{"compound": "orthorhombic ZrRh8Sb2", "space_group": "#71", "system": "neutral hydrogen at an interstitial site (H_{i}), supercell size: 33 atoms", "method": "OFR2", "DOS within ~0.4 eV of E_F [states/eV per atom]": 0.767}
{"compound": "rhombohedral Mo2PtAl9", "space_group": "#146", "system": "gallium atom occupying an aluminum lattice site (GaAl) (site 3 of 5), site fraction 1/36", "method": "PBEsol+DMFT", "largest lasting magnetic moment of any d shell in the paramagnetic regime [Bohr magnetons]": 0.215, "max. d-shell μ_inst [Bohr magnetons]": 1.773}
{"compound": "Zn2SeTe", "space_group": "Cm", "system": "(010) surface, 6.2 Å film", "method": "r2SCAN", "electron affinity [eV]": 3.53}
{"compound": "(110)-oriented tetragonal Ru2NiCu surface", "space_group": "#123", "system": "9.0-Å-thick slab", "method": "HSE06", "calculated bandgap [eV]": 0.00}
{"compound": "(110)-oriented cubic PtCu2Al surface", "space_group": "#216", "system": "8.4-Å-thick slab", "method": "HSE06", "calculated bandgap [eV]": 0.00}
{"compound": "monoclinic indium germanate", "method": "rev-vdW-DF2", "calculated largest gap near E_F [eV]": 2.097, "calculated E_LUMO − E_HOMO [eV]": 2.097, "experiment": "band gap 4.43 eV"}
{"compound": "hexagonal YCo5", "space_group": "#191", "method": "LDA", "DOS within ~0.4 eV of E_F [states/eV per atom]": 1.539, "degree of spin polarisation around E_F [%]": -59.47, "maximum spin magnetic moment on a single atom [Bohr magnetons]": 1.421, "experiment": "ordered moment 1.72 μB (for Co, polarized neutron diffraction)"}
{"compound": "L12 VPt3", "system": "iron atom occupying a platinum lattice site (Fe_{Pt}), site fraction 1/24", "method": "r2SCAN", "remark": "doubtful: the run may have ended in a false, metastable or unconverged electronic or spin state", "unit-cell edge length a [angstrom]": 3.894, "average of the 12 shortest interatomic distances from the doping site [angstrom]": 2.730, "ΔV/V (per-atom volumes) [%]": -0.335}
{"compound": "tetragonal Sr2Ru2O7", "space_group": "#141", "method": "HSE12s", "maximum spin magnetic moment on a single atom [Bohr magnetons]": 1.870}
{"compound": "AgC4N3", "space_group": "Ima2", "system": "sheet, 1 layer", "method": "r2SCAN+D3(BJ)", "calculated E_g^dir [eV]": 3.743}
{"compound": "(110)-oriented B1 plutonium monotelluride surface", "system": "4.3-Å-thick slab", "method": "mBEEF", "remark": "doubtful: it includes the strain energy of another functional's geometry", "specific surface energy [J/m^2]": 0.65}
{"compound": "SnSe", "space_group": "I4/m", "system": "(100) surface, 11.4 Å film", "method": "PBEsol", "specific surface energy [J/m^2]": 0.09}
{"compound": "hexagonal Mo4AlGeC2", "space_group": "#187", "system": "lead atom occupying a germanium lattice site (PbGe), site fraction 1/4", "method": "r2SCAN", "unit-cell edge length a [angstrom]": 3.089, "unit-cell parameter c [angstrom]": 13.12, "average of the 6 shortest interatomic distances from the doping site [angstrom]": 2.841, "ΔV/V (per-atom volumes) [%]": 1.860}
{"compound": "Mn2Ga5", "space_group": "P4/mbm", "system": "(100) surface, 13.0 Å film", "method": "HSE06", "magnetic moment per atom [μ_B/atom]": 1.01}
{"compound": "Nb2CN", "space_group": "Imm2", "system": "(100) surface, 6.0 Å film", "method": "r2SCAN", "DOS within ~0.2 eV of E_F [states/eV per atom]": 0.638}
{"compound": "Sr2NiSbO6", "space_group": "Fm-3m", "method": "TM", "DOS within ~0.4 eV of E_F [states/eV per atom]": 0.161}
{"compound": "trigonal Hf2NbC3", "space_group": "#164", "method": "LDA", "remark": "doubtful: it includes the strain energy of another functional's geometry", "enthalpy of formation [eV per atom]": -0.91}
{"compound": "(001)-oriented tetragonal Ti2Ni surface", "space_group": "#139", "system": "14.4-Å-thick slab", "method": "MACE-MPA-0 (machine-learned potential)", "specific surface energy [J/m^2]": 2.32}
{"compound": "orthorhombic V6CrRu5", "space_group": "#71", "method": "r2SCAN", "DOS within ~0.4 eV of E_F [states/eV per atom]": 1.106, "isotropic shear modulus μ (Hill approximation) [GPa]": 110.5, "VRH-averaged elastic modulus E [GPa]": 291.6, "Poisson's ratio (Voigt–Reuss–Hill average)": 0.319, "polycrystalline longitudinal elastic wave velocity v_l [km s⁻¹]": 6.759, "polycrystalline transverse sound velocity [km s⁻¹]": 3.482}
{"compound": "tetragonal In4SiCS2", "space_group": "#121", "method": "PBEsol+D3", "polycrystalline transverse sound velocity [km s⁻¹]": 2.404, "elastic Debye temperature θ_D [K]": 282.2}
{"compound": "orthorhombic Zr4CO", "space_group": "#30", "system": "neutral zirconium interstitial (Zr_{i}), 24-atom cell, μ_i = μ_i(pure element)", "method": "SevenNet-l3i5 (machine-learned potential)", "formation energy [eV]": 4.06}
{"compound": "orthorhombic Si4C3Ge", "space_group": "#26", "system": "neutral germanium antisite on the silicon site (GeSi) (next to 2 C), supercell size: 32 atoms", "method": "DD-r2SCANH", "calculated largest gap near E_F [eV]": 1.356, "calculated E_LUMO − E_HOMO [eV]": 1.356}
{"compound": "orthorhombic ZnGaAlO4", "space_group": "#74", "method": "vdW-DF-cx", "calculated bandgap [eV]": 3.10}
{"compound": "Zr3SiN", "space_group": "Cmcm", "system": "In substituting for Si, 1 in 6", "method": "HSE06", "DOS within ~0.4 eV of E_F [states/eV per atom]": 0.378}